Calculated properties

PET-OMat-S (machine-learned potential) run on AlB2-type scandium diboride, biaxially strained by +1.6% in the (0001) plane, cell otherwise fixed finished: energy relative to the unstrained cell = 8.395 meV/atom, mean in-plane stress, positive in tension = 7.933 GPa
DFT-PBEsol run on Pb₄HgSe₃Te₂ (R3m, no. 160) finished: hole mass (harmonic mean over directions) = 0.642 m_e
DFT (r2SCAN) run on Na₂CdGeTe₂Se₂ (C2, no. 5) finished: electron effective mass = 0.18 m_e
r2SCAN+D3(BJ) run on Cs₂RbWCl₆ (Fm3̄m, no. 225) finished: density of states within about 0.2 eV of the Fermi level = 1.405 states/eV per atom
DFT (LDA) run on Rh₃AuAl₄ (P4/mmm, no. 123) (remark: doubtful: it includes the strain energy of another functional's geometry) finished: formation energy = -0.90 eV/atom
PET-OMat-S (machine-learned potential) run on Mg2PdGa3 (Pmm2) finished: shear modulus (Hill average) = 18.50 GPa, Young's modulus (Hill average) = 50.66 GPa, Poisson's ratio (Hill average) = 0.369, longitudinal speed of sound in a polycrystal = 3.990 km/s, transverse speed of sound in a polycrystal = 1.816 km/s, elastic Debye temperature = 232.7 K
DFT (LDA) run on VCu (Cmmm, no. 65) finished: density of states within about 0.2 eV of the Fermi level = 1.047 states/eV per atom, mean Fermi velocity = 2.810 10⁵ m/s
SevenNet-0 (machine-learned potential) run on InGeAlTe₃ (P3m1, no. 156) finished: volume = 29.5 Å³/atom
DFT-PBEsol run on magnesium telluride (P4₂/mnm, no. 136), external pressure of 1 GPa (remark: without LO-TO splitting) finished: highest zone-center phonon = 279 cm-1
r2SCAN+D3(BJ) run on CsCuC2 (P42/mmc) (remark: without LO-TO splitting) finished: highest zone-center phonon = 1990 cm-1 [measured: highest zone-centre phonon 1945 cm⁻¹ (powder, Raman)]
DFT (r2SCAN) run on Pb₂CdSn₂S₅ (R3̄m, no. 166), ε_biax = -1.5% in the (0001) plane finished: lattice constant a = 4.052 Å, lattice constant c = 50.96 Å, density = 6.356 g/cm³, mean distance to the nearest neighbour = 2.870 Å, shortest distance from Sn to its first shell of neighbours = 2.883 Å, longest distance from Sn to its first shell of neighbours = 2.899 Å
hybrid DFT (HSE06) run on FeRuSi8 (Cmmm) (remark: without LO-TO splitting) finished: highest zone-center phonon = 482 cm-1
DFT-PBEsol run on TiRhNiCu (Pmmm, no. 47) (remark: without LO-TO splitting) finished: highest zone-center phonon = 268 cm-1
PBEsol+SOC run on Fe₂Ga₂S₅ (P3̄m1, no. 164) (remark: not the ground state) finished: magnetic moment = 0.82 μB/atom
hybrid DFT (HSE06) run on In3Al3P5Sb (Cm) finished: calculated band gap = 1.55 eV
DFT (r2SCAN) run on NbIr (P4/mmm), +0.8% biaxial strain in the (110) plane finished: density of states within about 0.2 eV of the Fermi level = 0.784 states/eV per atom, mean Fermi velocity = 6.393 10⁵ m/s, energy relative to the unstrained cell = 1.938 meV/atom, mean in-plane stress, positive in tension = 2.356 GPa
MACE-MPA-0 (machine-learned potential) run on ZrRu₄Ga₃ (P4/mmm, no. 123) finished: elastic constant C44 = 91.94 GPa, Poisson's ratio (Hill average) = 0.299, longitudinal speed of sound in a polycrystal = 5.736 km/s, transverse speed of sound in a polycrystal = 3.071 km/s, elastic Debye temperature = 414.7 K
MACE-MPA-0 (machine-learned potential) run on ScNbP₂ (R3m, no. 160) finished: bulk modulus = 104 GPa
PET-OMAD-S (machine-learned potential) run on Rb₃BiSe₄ (I4̄3m, no. 217) finished: formation energy = -0.74 eV/atom
DFT-PBEsol run on In2AlP2As (P-3m1), on the lattice of In2AlP2Sb finished: density of states within about 0.2 eV of the Fermi level = 0.476 states/eV per atom
DFT-PBEsol run on K₂BeGeTe₄ (I4̄, no. 82), ε_biax = +2% in the (001) plane finished: lowest optical phonon at the zone centre (negative if imaginary) = 37.82 cm⁻¹, mean electronic relative permittivity = 8.156, long-wavelength refractive index (mean over directions) = 2.856
DFT (r2SCAN) run on Ti3MoSi2 (P4/mmm) finished: density of states within about 0.2 eV of the Fermi level = 0.555 states/eV per atom, Drude plasma energy (mean over directions) = 2.735 eV, Drude plasma energy (in the basal plane) = 2.538 eV, Drude plasma energy (along c) = 3.090 eV, resistivity times mean free path, ρλ (mean over directions) = 20.75 10⁻¹⁶ Ω m², resistivity times mean free path, ρλ (in the basal plane) = 23.09 10⁻¹⁶ Ω m²
DFT (r2SCAN) run on HfCo₃B (Pm3̄m, no. 221) finished: density = 10.89 g/cm³, mean distance to the nearest neighbour = 2.069 Å, lattice constant a = 3.822 Å, mean distance from the Co site to its 2 nearest neighbours = 1.911 Å
DFT (LDA) run on MgBi₂ (I4₁22, no. 98) (remark: doubtful: the gap is so narrow that the bands may be crossed or inverted) finished: calculated smallest direct gap = 0.222 eV
hybrid DFT (HSE06) run on Ba₂Cd₂As₂O (I4/mmm, no. 139), cell parameters taken from Ba₂Mg₂As₂O (remark: doubtful) finished: calculated smallest direct gap = 0.399 eV
rev-vdW-DF2 run on Sn₂PtS₄Se₂ (C2/m, no. 12), ε_biax = -0.5% in the (100) plane finished: volume = 22.9 Å³/atom
PET-OMAD-S (machine-learned potential) run on Ga₃Al₂P₂Sb₃ (R3m, no. 160), ε_biax = -0.5% in the (0001) plane (remark: without LO-TO splitting) finished: highest zone-center phonon = 371 cm-1
DFT (LDA) run on GeIBr2 (C2/m) (remark: doubtful: it includes the strain energy of another functional's geometry) finished: formation energy = -0.72 eV/atom
DFT (r2SCAN) run on CrCuTe₄ (P2/m, no. 10), ε_biax = -1.5% in the (100) plane finished: lowest optical phonon at the zone centre (negative if imaginary) = 50.83 cm⁻¹
HSE06+D3(BJ) run on Zr₂SnPtSe₈ (P3m1, no. 156), biaxially strained by +3% in the (0001) plane, cell otherwise fixed finished: calculated smallest direct gap = 1.067 eV, energy relative to the unstrained cell = 21.32 meV/atom, mean in-plane stress, positive in tension = 4.665 GPa
TASK run on LaH₂I (R3̄m, no. 166), under +1.5% shear between [112̄0] and [11̄00] finished: calculated smallest direct gap = 3.699 eV
DFT (r2SCAN) run on Ta₈Al (I4/mmm, no. 139) finished: density of states within about 0.2 eV of the Fermi level = 0.953 states/eV per atom